Simulation summary

r2SCAN+U linear response, Monte Carlo predicts that CoLa₂NiO₆ (P2₁/c, monoclinic) (transition: Curie) has a TC from linear-response Jij of 417 K. r2SCAN linear response, Monte Carlo predicts that Co₃S₂Sn₂ (R3̄m, rhombohedral) (transition: Curie) has a TC from linear-response Jij of 102 K. When it is measured, the Curie temperature is 177 K (roughly, by magnetometry, on a single crystal). r2SCAN linear response, Monte Carlo predicts that Co₄Si₃Zn (R3, rhombohedral) (transition: Curie) has a TC from linear-response Jij of 225 K. r2SCAN linear response, Monte Carlo gives Fe4Ni (I4/m) (transition: Curie) a TC from linear-response Jij of 1852 K.